When Mg3PbSe4 in Pm-3m is calculated with WC (remark: doubtful: it includes the strain energy of another functional's geometry), the ΔH$_{mix}$ relative to PbSe (Fm$\bar{3}$m) and MgSe (Fm$\bar{3}$m) is 107.2 meV per atom.
When rutile GeO$_2$ in #136 is calculated with DFT (PBEsol), the compression modulus is 231 GPa. In experiments on it, the bulk modulus is 265 GPa (rutile type, K' fixed at 4, high-pressure X-ray diffraction).
When tetragonal K$_2$CaF$_4$ in #139 is calculated with DFT (PBEsol) (remark: doubtful), the hole effective mass (harmonic mean over directions) is 4.798 m₀.
When Heusler LuNi$_2$Sn is calculated with DFT (PBEsol), the calculated E$_{gap}$ is 0.00 eV.
When GaAlN2 in R3m (+0.5% uniaxial strain along [1-100]) is calculated with DFT (PBEsol), the longitudinal wave velocity of the polycrystalline aggregate is 8.506 km/s, the transverse wave speed c$_T$ in a polycrystalline solid is 4.852 km/s and the Debye temperature derived from elastic moduli is 722.4 K.
We ran DFT (PBEsol) on trigonal ordered Ge$_{0.25}$Si$_{0.75}$ in #156 and found that its second-order elastic constant C$_{33}$ is 201.1 GPa, its second-order elastic constant C$_{44}$ is 46.20 GPa, its Poisson's ratio (Voigt–Reuss–Hill average) is 0.226, its calculated Vickers hardness (empirical relation) is 8.854 GPa, its longitudinal wave velocity of the polycrystalline aggregate is 7.242 km/s and its transverse wave speed c$_T$ in a polycrystalline solid is 4.308 km/s.
When zincblende AlP (biaxially strained by -3% in the (001) plane) is calculated with PBEsol on HSE06 bands+SOC, the directionally averaged electron mobility at 300 K is 605.8 cm² V⁻¹ s⁻¹, the average electron mobility μ$_e$ parallel to the strain plane at 300 K is 529.9 cm² V⁻¹ s⁻¹, the cross-plane electron mobility (normal to the strained plane, 300 K) is 757.6 cm² V⁻¹ s⁻¹, the μ$_h$ (300 K, directional average) is 163.0 cm² V⁻¹ s⁻¹, the ⟨μ$_h$⟩ in the strained plane (300 K) is 173.5 cm² V⁻¹ s⁻¹ and the μ$_h$,⊥ (⊥ to strained plane, T = 300 K) is 142.1 cm² V⁻¹ s⁻¹. In the lab, unstrained AlP (F-43m) shows an electron mobility of 80 cm²/(V s) (295 K, Hall mobility).
When trigonal AgAu in #156 is calculated with BLYP, the V/N is 19.4 Å³/atom.
When antiperovskite Sc$_3$InC in #221 is calculated with DFT (PBEsol), the longitudinal wave velocity of the polycrystalline aggregate is 6.845 km/s, the transverse wave speed c$_T$ in a polycrystalline solid is 4.298 km/s and the Debye temperature derived from elastic moduli is 534.7 K.
When Na2In2Se3S in Cm is calculated with HSE06@PBE, the calculated E$_{gap}$ is 1.91 eV. Measurements on NaInS0.5Se1.5 (alloy, R-3m) find a band gap of 2.48 eV (optical reflectance).
We ran TASK on Sc2AlN3 in I4/mmm (+4.5% uniaxial strain along [001], other dimensions held) and found that its conduction-band effective mass is 0.29 m₀.
We ran DFT (PBEsol) on rocksalt CaTe and found that its longitudinal wave velocity of the polycrystalline aggregate is 4.088 km/s, its transverse wave speed c$_T$ in a polycrystalline solid is 2.386 km/s and its Debye temperature derived from elastic moduli is 250.2 K.
When cubic Sn$_3$PbTe$_4$ in #221 is calculated with DFT (PBE) (remark: doubtful: so small a gap may close between the k-points), the calculated E$_{gap}$ is 0.07 eV.
We ran r2SCAN meta-GGA on Cs2GeF6 in Fm-3m (on the lattice of Cs2SiF6) and found that its average nearest-neighbor distance is 2.113 Å and its average Ge-site bond length (6 nearest neighbors) is 1.813 Å.
We ran HSE06@PBE on rhombohedral MgGeN$_2$ in #166 (biaxially strained by +3% in the (0001) plane, cell otherwise fixed) and found that its calculated minimum vertical band gap is 3.306 eV. As measured, MgGeN2 (Pna21) has a band gap of 4.28 eV (film, optical transmittance).
When trigonal CaZn$_2$Sb$_2$ in #164 is calculated with DFT-LDA, the D(E) averaged from about 0.2 eV below to about 0.2 eV above E$_F$ is 0.044 states/eV per atom.
We ran DFT-LDA on WMoC in P3m1 and found that its D(E) averaged from about 0.2 eV below to about 0.2 eV above E$_F$ is 0.452 states/eV per atom and its mean Fermi velocity ⟨v$_F$⟩ is 6.701 10⁵ m/s.
We ran DFT (PBEsol) on trigonal TaVN in #156 and found that its electron-phonon resistivity at 300 K is 14.6 μΩ-cm.
We ran WC on cubic KCaF$_3$ in #221 and found that its calculated E$_{gap}$ is 6.36 eV. Experiment gives KCaF3 (Pnma) a band gap of 10.86 eV.
When alpha-quartz SiO$_2$ (biaxially strained by +1% in the (0001) plane) is calculated with DFT (PBEsol) (remark: without LO-TO splitting), the highest Γ-point phonon frequency is 1143 cm^-1. In experiments on unstrained SiO2 (P3221), the highest zone-centre phonon is 1157 cm⁻¹ (1.5 K, infrared reflectivity fit).
When KNaF2 in P4/mmm is calculated with DFT-LDA (remark: doubtful: it includes the strain energy of another functional's geometry), the ΔH$_{mix}$ relative to NaF (Fm$\bar{3}$m) and KF (Fm$\bar{3}$m) is 80.62 meV per atom.
We ran DFT (PBEsol) on tetragonal Li$_2$CaGeO$_4$ in #121 and found that its lattice parameter a is 5.126 Å, its length of lattice vector c is 6.562 Å, its ρ is 3.671 g/cm3 and its average nearest-neighbor distance is 1.892 Å. Measurements on it find a = 5.141, c = 6.595 Å.
When tetragonal NiRu in #123 is calculated with DFT (PBEsol), the ρ is 11.13 g/cm3, the average nearest-neighbor distance is 2.564 Å, the lattice parameter a is 2.565 Å, the length of lattice vector c is 3.624 Å and the average Ru-site bond length (12 nearest neighbors) is 2.564 Å.
We ran DFT-LDA on tetragonal ordered Sn$_{0.5}$Ge$_{0.5}$Se$_2$ in #82 and found that its V/N is 26.6 Å³/atom.